When CO₂ in P6₂22 is calculated with GGA-PBE, the volume is 8 Å³/atom. In the lab, CO2 (Pa-3) shows a volume of 14.82 Å³/atom (150 K, diffraction).
We ran r²SCAN on AuAgIn3 in C2 and found that its volume is 23 Å³/atom.